First-principles data

| compound | space group | case | functional | remark | result | measured |
|---|---|---|---|---|---|---|
| KBiSe2 | #160 | - | DFT (LDA) | without LO-TO splitting | top zone-centre optical mode 163 cm⁻¹ | - |
| W2RhC | #194 | - | PBEsol+DMFT | - | largest screened d-shell local moment in the paramagnetic phase 0.098 μB; instantaneous d-shell moment (maximum over sites) 1.281 μB; quasiparticle mass enhancement factor m*/m_b 1.081 | - |
| Ga2Al2N3As | #156 | at 20 GPa | DFT-r2SCAN | - | volume per atom 11.8 Å3/atom | - |
| MgTiCuZn | #216 | at 5 GPa | DFT (LDA) | - | volume per atom 13.7 Å3/atom | - |
| orthorhombic perovskite LaGaO3 | - | - | AM05 | - | calculated minimum direct band gap 3.739 eV | band gap = 4.4 eV |
| Ac4N2O3 | #12 | - | DFT-HSE06 | - | volume per atom 21.6 Å3/atom | - |
| Ti3Si4C7 | #160 | - | DFT-r2SCAN | - | calculated minimum direct band gap 1.455 eV | - |
| rhombohedral GeSe | - | - | DFT-PBEsol | doubtful: differences from other cells or methods may come from unequal k-meshes, smearings or other settings | orientation-averaged linear thermal expansion coefficient α_L(300 K) 14.58 ppm/K; Grüneisen parameter at 300 K 1.094 | - |
| LiYS2 | #123 | - | DFT-PBEsol | - | lowest ω_opt(Γ) (< 0 if imaginary) 92.78 cm⁻¹ | - |
| L12 Ni3Fe | Pm-3m | -1.2% biaxial strain in the (001) plane | DFT-PBEsol | - | magnetization M 1.17 Bohr magnetons per atom | unstrained Ni3Fe (Cu3Au type, Pm-3m): saturation moment per atom = 1.2 μB (ordered, approximate) |
| Ni3In2Se2 | R-3m | - | DFT-HSE06 | without LO-TO splitting | top zone-centre optical mode 344 cm⁻¹ | - |
| FePt4 | #12 | - | EAM (force field) | - | volume per atom 14.2 Å3/atom | - |
| BaSr7Sn16 | Pm | - | PET-OMat-S (machine-learned potential) | without LO-TO splitting | top zone-centre optical mode 183 cm⁻¹ | - |
| La4Zn4Ge2InSn | Imm2 | - | DFT-PBEsol | - | volume per atom 23.9 Å3/atom | - |
| GdTmIn | #194 | - | DFT (LDA) | doubtful: it includes the strain energy of another functional's geometry | E_mix (ref. Tm2In and Gd2In, both P63/mmc) -45.55 meV atom⁻¹ | - |
| Mg4SiGeO8 | #216 | - | DFT-r2SCAN | - | mean electronic dielectric constant ε_∞ 3.030; long-wavelength index of refraction (isotropic average) 1.741; optical birefringence (extraordinary minus ordinary) 0.000 | - |
| ZrTiNSe | #187 | - | DFT-r2SCAN | - | heat of formation -1.59 eV per atom | - |
| Ba2CaNbO6 | #12 | -3% uniaxial strain along [100] | DFT-r2SCAN | - | lowest ω_opt(Γ) (< 0 if imaginary) 28.55 cm⁻¹ | - |
| ordered Ge0.25Si0.75 | #115 | at 1.5 GPa | DFT-PBEsol | without LO-TO splitting | top zone-centre optical mode 496 cm⁻¹ | Ge0.25Si0.75 (diamond-type random alloy, Fd-3m): highest zone-centre phonon = 502 cm⁻¹ (film, 300 K, Raman scattering) |
| TiWS2Te2 | #187 | - | DFT (LDA) | - | maximum site-projected spin moment 0.003 μB | - |
| α-cristobalite SiO2 | - | -0.5% biaxial strain in the (001) plane | Tersoff (force field) | - | volume per atom 15.2 Å3/atom | unstrained SiO2 (P41212): volume = 14.27 Å³/atom (diffraction) |
| Li5Zn4 | #164 | - | DFT-r2SCAN | - | electrical resistivity at 300 K 11.3 μΩ·cm | - |
| Y5SbBi4 | #71 | - | DFT-PBEsol | - | volume per atom 30.0 Å3/atom | - |
| ZrTa5Pt2 | #115 | on the lattice of TiTa5Pt2 | DFT-r2SCAN | - | electronic DOS in a window of about ±0.2 eV centered on the Fermi energy 0.652 states/eV per atom | - |